{"compound": "Hf3N4", "space_group": "C2/m", "system": "-0.75% biaxial strain in the (001) plane", "lab value": "unstrained Hf3N4 (I-43d): volume 10.75 Å³/atom (diffraction)", "method": "PET-OMat-S (machine-learned potential)", "volume per atom [Å³ per atom]": 13}
{"compound": "Sr2TeI2", "space_group": "P-3m1", "system": "-1% biaxial strain in the (0001) plane", "method": "r²SCAN+rVV10", "volume per atom [Å³ per atom]": 42}
{"compound": "high-pressure clinoenstatite (magnesium metasilicate)", "space_group": "C2/c", "lab value": "MgSiO3 (Pbca): volume 10.43 Å³/atom (diffraction)", "method": "HSE06", "volume per atom [Å³ per atom]": 10}
{"compound": "In4HfO8", "space_group": "C2/m", "method": "HSE06", "volume per atom [Å³ per atom]": 15}
{"compound": "IrPt3", "space_group": "Pmmm", "method": "r²SCAN+SOC", "volume per atom [Å³ per atom]": 15}
{"compound": "ordered In0.75Ga0.25P0.75As0.25", "space_group": "Pm", "system": "at 6 GPa", "method": "PBEsol", "volume per atom [Å³ per atom]": 23}
{"compound": "Ca3AlO", "space_group": "Pm-3m", "method": "SOGGA", "volume per atom [Å³ per atom]": 22}
{"compound": "TaTiPd2Cu2Al2", "space_group": "P-4m2", "method": "r2SCAN", "volume per atom [Å³ per atom]": 15}